DFT results

| crystal | symmetry | case | theory | remark | result | lab value |
|---|---|---|---|---|---|---|
| Pb4PBiO | I4mm | - | r2SCAN | - | density 9.238 g/cm³; mean distance to the nearest neighbour 2.617 Å; lattice constant a 4.810 Å; lattice constant c 16.85 Å; mean distance from the Pb site to its first shell of neighbours 2.472 Å | - |
| rhombohedral Ni5AuSn6 | R-3 | under 12 GPa pressure | PBEsol | - | density of states within about 0.4 eV of the Fermi level 0.427 states/eV per atom | - |
| 4Hb-TaS2 | - | ε_biax = -1.5% in the (11-20) plane | r²SCAN+D3(BJ) | without LO-TO splitting | highest zone-center phonon frequency 404 cm-1 | unstrained TaS2 (2H, P63/mmc): highest zone-centre phonon 404 cm⁻¹ (single crystal, 300 K, Raman spectroscopy) |
| orthorhombic Ga4PAs3 | Amm2 | - | PBEsol | - | volume 22.0 Å³/atom | - |
| orthorhombic ZrMoS4 | Pmmn | - | rVV10 | - | volume 20.4 Å³/atom | - |
| tetragonal SrPt2SiAl | I-4m2 | - | rev-vdW-DF2 | - | density of states within about 0.2 eV of the Fermi level 0.472 states/eV per atom | - |
| Ti2Zr2GeSi | P4mm | - | HISS | doubtful: the average over energy may be far from the value at the Fermi level itself, and can even change the other way | density of states within about 0.2 eV of the Fermi level 0.615 states/eV per atom | - |
| monoclinic NaAl2S3I | Cm | - | PET-MAD-S 1.6 (machine-learned potential) | without LO-TO splitting | highest zone-center phonon frequency 485 cm-1 | - |
| orthorhombic Si3Ge2Sn | Imm2 | - | PBEsol | - | lowest optical phonon at the zone centre (negative if imaginary) 68.41 cm⁻¹ | - |
| YAgZn2 | Fm-3m | - | r2SCAN | - | density 7.436 g/cm³; mean distance to the nearest neighbour 2.874 Å; lattice constant a 6.639 Å; mean distance from the Y site to its 8 nearest neighbours 2.875 Å | - |
| monoclinic RbAsS2 | Cc | - | optPBE-vdW | - | formation energy -0.78 eV/atom | - |
| cubic CuCoP | F-43m | - | PBEsol | - | volume 12.0 Å³/atom | - |